{"compound": "Y2Pt5P2", "space_group": "P4/mmm", "method": "HSE06 hybrid DFT", "theoretical band gap Eg [eV]": 0.0}
{"compound": "TaPt2S4Te2", "space_group": "C2/m, #12", "system": "+4.5% biaxial strain in the (001) plane, other dimensions held", "method": "HSE06 hybrid DFT", "theoretical band gap Eg [eV]": 0.0}
{"compound": "CrOs3", "space_group": "Pmmn, #59", "method": "r2SCAN+rVV10", "theoretical band gap Eg [eV]": 0.0}
{"compound": "B2 RuAl", "space_group": "Pm-3m", "system": "+3% shear strain between [001] and [110]", "method": "HISS", "theoretical band gap Eg [eV]": 0.0, "experimental value": "unstrained RuAl (Pm-3m): band gap 0 eV (metallic, no gap)"}
{"compound": "LiLa2AuO2Te2", "space_group": "P-4m2, #115", "method": "evGW0@r2SCAN", "theoretical band gap Eg [eV]": 2.6}
{"compound": "CsKNaSb", "space_group": "P-3m1, #164", "method": "optB88-vdW", "theoretical band gap Eg [eV]": 0.5}
{"compound": "PbMgSe2", "space_group": "Pmmn, #59", "method": "r2SCAN+rVV10", "theoretical band gap Eg [eV]": 1.2}
{"compound": "CaIr2Sn7", "space_group": "I4/mmm, #139", "method": "HSE12", "theoretical band gap Eg [eV]": 0.0}
{"compound": "Ga6AlN3Sb4", "space_group": "R3m, #160", "method": "DFT (PBEsol)", "theoretical band gap Eg [eV]": 0.0}
{"compound": "Cu6TaVTe8", "space_group": "P-4m2", "system": "+3% biaxial strain in the (110) plane", "method": "AM05+U", "theoretical band gap Eg [eV]": 0.9}
{"compound": "PbHgSe2", "space_group": "C2/m", "method": "WC", "theoretical band gap Eg [eV]": 0.0}
{"compound": "CdSiP2", "space_group": "I-42d", "system": "-2.4% uniaxial strain along [110]", "method": "GW (G₀W₀@r2SCAN)", "theoretical band gap Eg [eV]": 2.1, "experimental value": "unstrained CdSiP2 (I-42d): band gap 2.2 eV"}